First-principles data

| Crystal | Symmetry | System | experiment | Theory | Remark | Result |
|---|---|---|---|---|---|---|
| ScYAl2O6 | #225 | - | - | rSCAN | - | hole mass (harmonic mean over directions) 0.691 m_e |
| Cu2Sb2Te5 | #164 | - | - | PBE+D3(BJ) | doubtful | density of states within about 0.2 eV of the Fermi level 0.626 states/eV per atom |
| MnFePt2Ni4 | #12 | - | - | GGA-PBE | - | volume 12.7 Å³ per atom |
| PtNi3Al4 | #123 | (100) plane strained biaxially by +2%, remaining dimensions unchanged | - | GGA-PBE | - | density of states within about 0.2 eV of the Fermi level 0.414 states/eV per atom; energy relative to the unstrained cell 10.31 meV/atom; mean in-plane stress, positive in tension 6.215 GPa |
| SnHgS2 | #6 | - | - | rVV10 | - | lowest optical phonon at the zone centre (negative if imaginary) 35.14 cm⁻¹ |
| SnGeBi4Te8 | - | atomically thin sheet, +3% in-plane uniaxial strain perpendicular to the shortest lattice vector | - | GGA-PBE | - | mean electron effective mass 0.11 electron masses |
| Ga2Al2P3As | #38 | - | - | GGA-PBEsol | - | mean electron effective mass 0.39 electron masses |
| half-Heusler NbFeBi | F-43m | - | - | GGA-PBEsol | - | elastic constant C44 43.84 GPa; Poisson's ratio (Hill average) 0.332; longitudinal speed of sound in a polycrystal 4.743 km/s; transverse speed of sound in a polycrystal 2.380 km/s; elastic Debye temperature 302.9 K |
| GeTe | - | atomically thin sheet | - | rev-vdW-DF2 | - | electron affinity 3.44 eV |
| wurtzite MgO | #186 | under biaxial strain of +1.5% in the (0001) plane | unstrained MgO (Fm-3m): band gap = 7.8 eV (direct) | HSE03 | - | calculated smallest direct gap 4.567 eV |
| TaTiO4 | #113 | in the TaNbO4 lattice | - | GGA-PBEsol | - | largest spin moment on one atom 0.220 μB |
| ordered AlP0.5Sb0.5 | #156 | [11-20] axis strained uniaxially by -0.5% | - | GGA-PBEsol | - | lowest optical phonon at the zone centre (negative if imaginary) 63.02 cm⁻¹ |
| ScInO3 | R32 | at 8 GPa | - | HSEsol | - | calculated band gap 4.64 eV |
| Hf2TiTaN4 | P2/m | - | - | SCAN | doubtful: it includes the strain energy of another functional's geometry | formation energy -1.71 eV per atom |
| LaRu2P2 | #139 | under biaxial strain of +2.4% in the (110) plane | - | LAK | - | density of states within about 0.2 eV of the Fermi level 0.564 states/eV per atom; energy relative to the unstrained cell 16.50 meV/atom; mean in-plane stress, positive in tension 5.837 GPa |
| Ta3Ge4Si2 | #21 | [001] axis strained uniaxially by +1% | - | GGA-PBEsol | - | volume 15.4 Å³ per atom |
| 4H-Au | #194 | [0001] axis strained uniaxially by +0.75% | unstrained Au (Fm-3m): volume = 16.96 Å³/atom (diffraction) | EAM (force field) | - | volume 17.0 Å³ per atom |
| Pd2InSb | #123 | - | - | GGA-PBEsol | - | volume 18.0 Å³ per atom |
| BiSbIBr5 | - | sheet, +1.5% biaxial strain in its plane | - | DFT-LDA | doubtful | ionization potential 7.09 eV |
| Hf2Ti2VSi3 | Pm | - | - | GGA-PBE | - | shortest distance from Hf to its first shell of neighbours 2.670 Å; longest distance from Hf to its first shell of neighbours 2.906 Å |
| HfVSe2Te2 | - | atomically thin sheet | - | GGA-PBE | doubtful | work function 5.06 eV |
| MgI2O6 | #143 | under biaxial strain of +0.8% in the (0001) plane | - | PBE+D3(BJ) | - | lattice constant a 5.632 Å; lattice constant c 4.659 Å; density 4.854 g/cm³; mean distance to the nearest neighbour 1.869 Å; shortest distance from O to its first shell of neighbours 1.837 Å; longest distance from O to its first shell of neighbours 2.090 Å |
| NbW3Te8 | #25 | - | - | rev-vdW-DF2 | - | formation energy -0.14 eV per atom |
| Sc2GaN3 | #12 | - | - | PET-OMat-S (machine-learned potential) | - | volume 11.0 Å³ per atom |